Simulation summary

compound; space group; method; V/N [Å^3/atom]; experiment
cotunnite-type SrH2; #62; AM05; 14.5; volume 14.93 Å³/atom (293 K, diffraction)
rock-salt VN; -; r2SCAN+D3; 8.8; volume 8.77 Å³/atom (diffraction)